DFT results

DFT-PBEsol predicts that cubic TiRu₂Si in Fm3̄m has a volume of 13.1 Å³/atom. optB88-vdW predicts that galaxite (Al₂MnO₄) has a spin moment of Mn of 3.86 μB. In the lab, it shows an ordered moment of 3.91 μB (cubic, for Mn, 4.2 K). r2SCAN+D4 predicts that orthorhombic FeNdO₃ in Pnma has a lattice constant a of 5.601 Å, a lattice constant b of 7.748 Å and a lattice constant c of 5.436 Å. Experimentally, it has a = 3.87 Å (perovskite, cubic or pseudocubic cell, on the paper's own axes). MS2 gives hexagonal CuS (remark: the same as without the splitting, since it is a metal in MS2) a highest phonon at Γ with LO-TO splitting of 458 cm⁻¹. hybrid DFT (HSE06) predicts that RbAg2SbS4 in P3221 has a formation energy of -0.47 eV/atom. DFT-PBE gives BaFeSi4O10 in P4/ncc a bulk modulus of 82 GPa. When BaFeSi4O10 (P4/ncc) is measured, the bulk modulus is 62 GPa (gillespite I (tetragonal), single crystal, isothermal, static compression). DFT (r2SCAN) predicts that chalcopyrite CdGeP₂ has a volume of 22.4 Å³/atom. As measured, it has a volume of 22.15 Å³/atom (diffraction). HSE06 with spin-orbit coupling predicts that Ba3P3O10Cl in Pca21 (on the r2SCAN structure) has a theoretical band gap of 7.03 eV. revPBE+D3 gives rock-salt RbF a lattice constant a of 5.751 Å. In the lab, RbF (Fm-3m) shows a = 5.64 Å (298 K). HSE06+D3 gives Heusler SnHfRu₂ in Fm3̄m a volume of 15.7 Å³/atom. PBE+U predicts that cubic Al₂FeO₄ in Fd3̄m has a volume of 10.0 Å³/atom. Measurements on it find a volume of 9.69 Å³/atom (diffraction). revPBE predicts that monoclinic BaTe₄O₉ in C2/c has a formation energy of -1.22 eV/atom. DD-r2SCANH with spin-orbit coupling gives B1 BaO (structure relaxed at the r²SCAN level) a theoretical least direct gap of 4.29 eV. In the lab, BaO (Fm-3m) shows a smallest direct gap of 3.98 eV (NaCl type, single crystal, 2 K, direct gap at X point). HSEsol predicts that monoclinic ZnNa₂Ge₂S₆ in Cc has a theoretical least direct gap of 3.49 eV. When it is measured, the band gap is 3.25 eV. LAK predicts that Th3P4-type Zr₃N₄ has a lattice constant a of 6.853 Å. Measurements on it find a = 6.74 Å (cubic (c-Zr3N4)). vdW-DF-cx predicts that NiO in Fm-3m has a lattice constant a of 4.137 Å. In experiments on it, a = 4.177 Å (rock-salt). revTPSS predicts that antifluorite Be2B in Fm-3m has an isotropic shear modulus of 113 GPa, an isotropic Young's modulus of 270 GPa, an isotropic Poisson's ratio of 0.196, an elastic constant C11 of 264 GPa, an elastic constant C12 of 89.8 GPa and an elastic constant C13 of 89.8 GPa. Measurements on it find a shear modulus of 123 GPa (ceramic, ultrasonic velocity). vdW-DF2 gives hexagonal Mo₃Fe₂O₈ in P6₃mc a volume of 11.9 Å³/atom. Experiment gives it a volume of 11.20 Å³/atom (diffraction). rev-vdW-DF2 gives monoclinic NiNaO₂ a magnetic moment of 0.25 μB/atom. optB88-vdW gives tetragonal HfGeO₄ in I4₁/a an elastic constant C33 of 325 GPa, an elastic constant C44 of 78.8 GPa and an elastic constant C66 of 102 GPa. r2SCANh predicts that cubic NbKO₃ in Pm3̄m has a bulk modulus of 203 GPa. In experiments on NbKO3 (Amm2), the bulk modulus is 142 GPa (high-pressure X-ray diffraction). rev-vdW-DF2 predicts that hexagonal close-packed Y has a lattice constant a of 3.619 Å and a lattice constant c of 5.616 Å. Experiment gives it a = 3.65, c = 5.73 Å (hcp, 298 K). LAK predicts that half-Heusler NiYSb (structure relaxed at the r²SCAN level) has a theoretical band gap of 0.55 eV. SCAN gives tetragonal ZnNa₂Ge₂Se₆ in I4/mcm a formation energy of -0.70 eV/atom. r2SCAN+rVV10 predicts that tetragonal Ga₃Co in P4₂/mnm has a formation energy of -0.20 eV/atom. Measurements on Ga3Co (P42/mnm) find a formation enthalpy of -118 kJ/mol (give or take 0.023, by high-temperature direct synthesis calorimetry). HSEsol gives alpha-MnS a spin moment of Mn of 4.38 μB. Experimentally, it has an ordered moment of 5 μB (α, for Mn, low temperature, neutron diffraction). HSE06+D3 predicts that rhombohedral K₂MgC₂O₆ in R3̄m has a bulk modulus of 67 GPa. As measured, K2MgC2O6 (R-3m) has a bulk modulus of 57 GPa (single crystal, synchrotron single-crystal XRD in a diamond-anvil cell). DFT (r2SCAN) gives zinc-blende BP in F-43m a theoretical least direct gap of 3.59 eV. Experiment gives BP (F-43m) a smallest direct gap of 4.25 eV (film, photo- and electroreflectance). optB86b-vdW predicts that AlSb in F-43m has a volume of 29.6 Å³/atom. When it is measured, the volume is 28.86 Å³/atom (diffraction). r2SCAN+U predicts that inverse spinel Fe₂NiO₄ in Imma has a bulk modulus of 198 GPa. Experiment gives Fe2NiO4 (Fd-3m) a bulk modulus of 187.7 GPa (polycrystal, 298 K, adiabatic). r2SCANh predicts that tetragonal spinel Mn₂ZnO₄ has a theoretical band gap of 2.38 eV. When it is measured, the band gap is 1.7 eV (spinel, p-type). revPBE predicts that cubic IrCr₃ in Pm3̄n has a formation energy of -0.08 eV/atom.